First-principles data

When Al4Si3O12 (space group P-1) is calculated with r2SCAN, the volume per atom is 9.2 Å³/atom.
We ran r2SCAN on La6Nd2O10NF (space group P2/m, no. 10) and found that its volume per atom is 16.4 Å³/atom.
When Sr3Cr2Ge3O12 (space group Ia-3d, no. 230) is calculated with r2SCAN+rVV10, the volume per atom is 12.3 Å³/atom.
We ran r2SCAN on V4CoNi3Cu4 (space group P2/m) and found that its volume per atom is 11.6 Å³/atom.
When Bi3OTe3 (space group P63/m, no. 176) is calculated with r2SCAN+rVV10, the volume per atom is 32.4 Å³/atom.
When Zn2PtO4 (space group P4122, no. 91) is calculated with HSE06, the volume per atom is 11.1 Å³/atom.
We ran r2SCAN on Lu2Ti2O5Se2 (space group Cmmm, no. 65) and found that its volume per atom is 17.1 Å³/atom.
When CaY7Ag2Si6As4 (space group R3m) is calculated with r2SCAN, the volume per atom is 22.1 Å³/atom.
We ran PBEsol on β-diniobium nitride and found that its volume per atom is 13.2 Å³/atom.
We ran HSE06 on scandium zirconate (space group R3, no. 146) and found that its volume per atom is 12.8 Å³/atom.
When PdSiTe (space group P213) is calculated with r2SCAN, the volume per atom is 20.1 Å³/atom.
We ran r2SCAN on Mo3Ni20B6 (space group Imm2, no. 44) and found that its volume per atom is 9.9 Å³/atom.
We ran r2SCAN on Y2ScO4 (space group Cmc21, no. 36) and found that its volume per atom is 12.8 Å³/atom.
We ran r2SCAN on Na4Li11Sr8CuSi8O32 (space group I-4, no. 82) and found that its volume per atom is 11.6 Å³/atom.
We ran r2SCAN on Ti5Re3OsPd (space group P4/mmm, no. 123) and found that its volume per atom is 15.0 Å³/atom.
We ran r2SCANh on Li3AsSe4 (space group I-42m) and found that its volume per atom is 23.8 Å³/atom.
We ran r2SCAN+rVV10 on wurtzite manganese(II) selenide and found that its volume per atom is 24.6 Å³/atom. Experiment gives it a volume of 24.70 Å³/atom (diffraction).
We ran r2SCAN on Pb2ZnSi2O7 (space group P-421m, no. 113) and found that its volume per atom is 14.2 Å³/atom.
When Co3SeS5 (space group P21) is calculated with r2SCAN, the volume per atom is 14.6 Å³/atom.
When Na2HfGeO5 (space group P212121, no. 19) is calculated with r2SCAN+rVV10, the volume per atom is 12.9 Å³/atom.
We ran r2SCANh on K16N16O16ClF31 (space group P1) and found that its volume per atom is 15.9 Å³/atom.
When LiBeAl3Si33C36 (space group Cm) is calculated with r2SCAN, the volume per atom is 10.3 Å³/atom.
When sodalite-type zinc(II) selenide is calculated with r2SCAN+rVV10, the volume per atom is 28.1 Å³/atom. In experiments on ZnSe (F-43m), the volume is 22.55 Å³/atom (diffraction).
We ran r2SCAN on ScRu2Al2 (space group I4/mmm, no. 139) and found that its volume per atom is 14.9 Å³/atom.
We ran r2SCAN on Sr5V3O13 (space group P63/m, no. 176) and found that its volume per atom is 15.5 Å³/atom.
We ran r2SCAN+rVV10 on marcasite-type ruthenium diantimonide and found that its volume per atom is 21.3 Å³/atom. When it is measured, the volume is 21.05 Å³/atom (diffraction).
We ran r2SCAN+rVV10 on CsGaC9Te2 (space group Fmmm, no. 69) and found that its volume per atom is 18.8 Å³/atom.
We ran r2SCAN+D4 on LiBiO2(OH)2 (space group P21/c, no. 14) and found that its volume per atom is 9.7 Å³/atom.
We ran r2SCAN on La3Y5Al8O24 (space group Pm, no. 6) and found that its volume per atom is 10.5 Å³/atom.
We ran r2SCANh on TiGe23N32 (space group R-3m, no. 166) and found that its volume per atom is 9.8 Å³/atom.
We ran r2SCAN on YBi3O6 (space group P21, no. 4) and found that its volume per atom is 17.2 Å³/atom.
When Ba6Ti3Te2O18 (space group Immm) is calculated with r2SCAN, the volume per atom is 14.0 Å³/atom.